Simulation summary

With r2SCAN, we obtain for rhombohedral HfHgCl6 (No. 148) (+1.5% uniaxial strain along [0001]) (remark: without LO-TO splitting) a top optical phonon of 338 cm⁻¹. Calculations on tetragonal PbBeSb2 (No. 122) (+2% biaxial strain in the (100) plane) with PET-OMAD-S (machine-learned potential) (remark: without LO-TO splitting) yield a top optical phonon of 478 cm⁻¹. Calculations on CaP4 (P21/c) with PBEsol (remark: without LO-TO splitting) yield a top optical phonon of 476 cm⁻¹. Calculations on orthorhombic MnZr2Ta (No. 71) with HISS (remark: without LO-TO splitting) yield a top optical phonon of 299 cm⁻¹. Calculations on rhombohedral Bi4SeTe5 (No. 166) (+1.6% uniaxial strain along [1-100], other dimensions held) with GFN1-xTB (tight binding) (remark: without LO-TO splitting) yield a top optical phonon of 210 cm⁻¹. With PET-OMAD-S (machine-learned potential), we obtain for tetragonal SnCdSb2 (No. 122) (remark: without LO-TO splitting) a top optical phonon of 178 cm⁻¹. Calculations on tetragonal K4H3F (No. 139) with PBEsol (remark: without LO-TO splitting) yield a top optical phonon of 636 cm⁻¹. Calculations on orthorhombic Al3In3Y2 (No. 47) with HSE06 (remark: without LO-TO splitting) yield a top optical phonon of 256 cm⁻¹. With PBEsol, we obtain for monoclinic InLiCs2I4 (No. 10) (remark: without LO-TO splitting) a top optical phonon of 147 cm⁻¹. With PBEsol, we obtain for trigonal V2Nb2TaN5 (No. 156) (remark: without LO-TO splitting) a top optical phonon of 646 cm⁻¹. With PBEsol, we obtain for orthorhombic Sc2O3 (scandia) (No. 60) (on the lattice of In2O3) (remark: without LO-TO splitting) a top optical phonon of 551 cm⁻¹. As measured, unstrained Sc2O3 (Ia-3) has a highest zone-centre phonon of 669 cm⁻¹ (powder, Raman). With PET-OMAD-S (machine-learned potential), we obtain for Sc3Au2Zn3 (P-62m) (remark: without LO-TO splitting) a top optical phonon of 270 cm⁻¹.